With mBEEF, we obtain for CdCu$_{2}$Mg [Fm$\bar{3}$m, no. 225] a volume per atom of 15.3 Å³ per atom.

With r²SCAN, we obtain for IrY$_{3}$Mg$_{3}$Si$_{2}$ [P$\bar{6}$2m, no. 189] a volume per atom of 21.2 Å³ per atom.

Calculations on Ni$_{2}$Pt$_{2}$Mn [C2/m, no. 12] with HSE yield a volume per atom of 14.0 Å³ per atom.

With r2SCAN+D3(BJ), we obtain for BaMgBiF [P4/nmm] a volume per atom of 26.4 Å³ per atom.

With DFT-LDA, we obtain for CaCuSn [P4/nmm] a volume per atom of 21.8 Å³ per atom.

With HISS+SOC, we obtain for Mg2ScPd2 [C2/m] (remark: doubtful: it relaxed to a cell whose proportions differ from the given one's by over 8%) a volume per atom of 17.7 Å³ per atom.

Calculations on Cs2Li4Br5Cl [I-42m] (at 0.5 GPa) with DFT-LDA yield a volume per atom of 25.9 Å³ per atom.

Calculations on RhPt$_{2}$ [P$\bar{3}$m1, no. 164] with MS0 yield a volume per atom of 14.3 Å³ per atom.

Calculations on sphalerite-type CdSe with DFT-LDA yield a volume per atom of 27.2 Å³ per atom. When CdSe (P63mc) is measured, the volume is 28.05 Å³/atom (diffraction).

With r²SCAN, we obtain for La$_{2}$Mg$_{2}$Sb$_{2}$N [I4/mmm, no. 139] a volume per atom of 24.2 Å³ per atom.

Calculations on Au$_{2}$RbCsCl$_{2}$F$_{4}$ [Cm, no. 8] with PBEsol+D3(BJ) yield a volume per atom of 23.4 Å³ per atom.

Calculations on ZnCd$_{4}$STe$_{4}$ [R3m, no. 160] (-0.5% biaxial strain in the (11-20) plane) with HSE yield a volume per atom of 31.8 Å³ per atom.

Calculations on ScRbO$_{2}$ [P6$_{3}$/mmc, no. 194] with BEEF-vdW yield a volume per atom of 15.2 Å³ per atom. Measurements on ScRbO2 (P63/mmc) find a volume of 14.63 Å³/atom (diffraction).

With HSE, we obtain for Ru3CN2 [Amm2] a volume per atom of 10.6 Å³ per atom.

Calculations on Ga$_{2}$Pt$_{2}$Ba [I4/mmm, no. 139] with vdW-DF2 yield a volume per atom of 24.5 Å³ per atom.

With PET-OMAD-S (machine-learned potential), we obtain for Mg4SSeTe2 [P3m1] a volume per atom of 28.6 Å³ per atom.

Calculations on Nb5Pt3 [Cmmm] with r2SCAN+SOC yield a volume per atom of 16.8 Å³ per atom.

With r²SCAN, we obtain for HgCs$_{2}$S$_{2}$ [I4/mmm, no. 139] a volume per atom of 43.5 Å³ per atom.

Calculations on zincblende CdS (+3% biaxial strain in the (111) plane) with PET-MAD-S 1.6 (machine-learned potential) yield a volume per atom of 26.1 Å³ per atom. In the lab, unstrained CdS (F-43m) shows a volume of 24.81 Å³/atom (diffraction).

With PET-OMat-S (machine-learned potential), we obtain for WO$_{3}$ [Pbcm, no. 57] (+1.5% uniaxial strain along [100]) (remark: doubtful) a volume per atom of 14.5 Å³ per atom. In the lab, unstrained WO3 (P21/c) shows a volume of 13.22 Å³/atom (diffraction).

Calculations on Fe$_{3}$Ge [Pm$\bar{3}$m, no. 221] (-3% uniaxial strain along [111]) with GGA-PBEsol yield a volume per atom of 11.3 Å³ per atom. Experimentally, unstrained Fe3Ge (P63/mmc) has a volume of 12.21 Å³/atom (diffraction).

Calculations on PtSi [Pm-3m] with DFT-LDA yield a volume per atom of 14.0 Å³ per atom. When PtSi (Pnma) is measured, the volume is 14.95 Å³/atom (diffraction).

Calculations on HfScO$_{2}$ [P6$_{3}$/mmc, no. 194] with HISS yield a volume per atom of 11.3 Å³ per atom.

Calculations on Ga$_{3}$AgAs$_{2}$Te$_{2}$ [P$\bar{4}$m2, no. 115] with PET-OMat-S (machine-learned potential) yield a volume per atom of 27.6 Å³ per atom.